DFT results

When SnBaO2 (space group P4mm) is calculated with DFT-LDA, the GH is 34.27 GPa, the E_Hill is 88.81 GPa, the C11 is 124.7 GPa, the C12 is 92.12 GPa and the C13 is 58.09 GPa. We ran MACE-MPA-0 (machine-learned potential) on Ni2Fe (space group Cmcm) and found that its GH is 88.94 GPa, its E_Hill is 231.2 GPa, its highest Gamma-point phonon wavenumber of the calculated cell is 259.6 cm-1, its ΔE relative to the I4/mmm configuration is -10.68 meV atom⁻¹, its Poisson's ratio from the Hill-averaged bulk and shear moduli is 0.300 and its speed of sound (longitudinal, polycrystalline) is 6.056 km s⁻¹. When NaFeNb2O6 (space group P4/mmm) is calculated with MACE-MPA-0 (machine-learned potential), the GH is 77.28 GPa, the E_Hill is 203.1 GPa, the C11 is 366.2 GPa, the C12 is 96.07 GPa, the C13 is 88.10 GPa and the C33 is 362.5 GPa. When PtCoFe2 (space group Amm2) is calculated with MACE-MPA-0 (machine-learned potential), the GH is 73.29 GPa and the E_Hill is 195.5 GPa. We ran SevenNet-l3i5 (machine-learned potential) on YGaTl (space group P-62m) and found that its GH is 11.58 GPa, its E_Hill is 32.84 GPa, its C11 is 82.61 GPa, its C12 is 61.83 GPa, its C13 is 57.27 GPa and its C33 is 81.20 GPa. We ran MACE-MPA-0 (machine-learned potential) on PdPt2Ti (space group P4mm) and found that its GH is 59.39 GPa, its E_Hill is 162.5 GPa, its C11 is 288.8 GPa, its C12 is 127.4 GPa, its C13 is 184.6 GPa and its C33 is 286.8 GPa. When RuAl2 (space group P4/mmm) is calculated with MACE-MPA-0 (machine-learned potential), the GH is 73.32 GPa, the E_Hill is 184.5 GPa, the C11 is 226.6 GPa, the C12 is 47.15 GPa, the C13 is 79.09 GPa and the C33 is 299.3 GPa. When NbP (space group I41md) is calculated with PET-MAD-S 1.6 (machine-learned potential), the GH is 99.42 GPa, the E_Hill is 249.4 GPa, the C11 is 293.7 GPa, the C12 is 123.5 GPa, the C13 is 113.9 GPa and the C33 is 242.0 GPa. Experiment gives it a C11 of 350 GPa (tetragonal non-centrosymmetric, single crystal, 77 K, ultrasound pulse-echo) and a C33 of 270 GPa (tetragonal non-centrosymmetric, single crystal, 77 K, ultrasound pulse-echo). We ran MACE-MPA-0 (machine-learned potential) on CrZrN2 (space group P4/mmm) and found that its GH is 100.8 GPa, its E_Hill is 261.9 GPa, its C11 is 372.1 GPa, its C12 is 170.7 GPa, its C13 is 115.1 GPa and its C33 is 413.4 GPa. We ran DFT-LDA on NaCl-type strontium telluride and found that its GH is 23.45 GPa, its E_Hill is 58.66 GPa, its C11 is 95.94 GPa, its C12 is 10.89 GPa and its C44 is 15.38 GPa. When Li3K3PAs (space group R3m) is calculated with PET-MAD-S 1.6 (machine-learned potential), the GH is 6.12 GPa, the E_Hill is 16.57 GPa, the C11 is 33.38 GPa, the C12 is 10.79 GPa, the C13 is 10.85 GPa and the C33 is 37.77 GPa. We ran MACE-MPA-0 (machine-learned potential) on GaInNAs (space group Pmm2) (remark: doubtful: it relaxed to a cell whose proportions differ from the given one's by over 8%) and found that its GH is 21.67 GPa, its E_Hill is 59.32 GPa, its Poisson's ratio from the Hill-averaged bulk and shear moduli is 0.369, its Vickers hardness predicted by an empirical model is 3.272 GPa, its speed of sound (longitudinal, polycrystalline) is 4.175 km s⁻¹ and its polycrystalline transverse sound velocity is 1.904 km s⁻¹.